Simulation summary

Mn1 O6 Sn1 Sr2 (space group I4/m), biaxial ε∥ = -2.4%, (001) plane by AK13 -> largest spin moment on one atom 2.879 μB
MoN2F4 (space group P-1), -0.8% uniaxial strain along [100] by r²SCAN+rVV10 -> largest spin moment on one atom 1.198 μB, energy relative to the unstrained cell 0.396 meV/atom, uniaxial stress, positive in tension -1.025 GPa
Mo1 O6 Y3 (space group R-3) by HISS -> largest spin moment on one atom 2.052 μB
Mn6 S1 Se2 Te3 (space group Pm), constrained to the Mg6SSe2Te3 lattice by HSE06 -> largest spin moment on one atom 4.568 μB
C2 Co1 N2 S2 (space group C2/m), at 0.5 GPa by LDA -> largest spin moment on one atom 0.648 μB; vs experiment: C2 Co1 N2 S2 (C2/m) at ambient pressure: ordered moment = 3.02 μB (for Co, 1.5 K, neutron powder diffraction)
Cu1 O3 Se1 (space group P-1) by PBEsol+SOC (remark: not the ground state) -> largest spin moment on one atom 0.568 μB, largest orbital moment on one atom, in size 0.061 μB; vs experiment: Cu1 O3 Se1 (monoclinic, P21/c): ordered moment = 0.73 μB (for Cu, 1.5 K, neutron diffraction)
F6 Fr1 Ru1 (space group R-3) by MS-PBEl -> largest spin moment on one atom 2.157 μB
Ca1 Mo2 O4 (space group I4_1/amd), +1.2% [100] uniaxial strain by SOGGA11 -> largest spin moment on one atom 1.226 μB, energy relative to the unstrained cell 1.272 meV/atom, uniaxial stress, positive in tension 3.554 GPa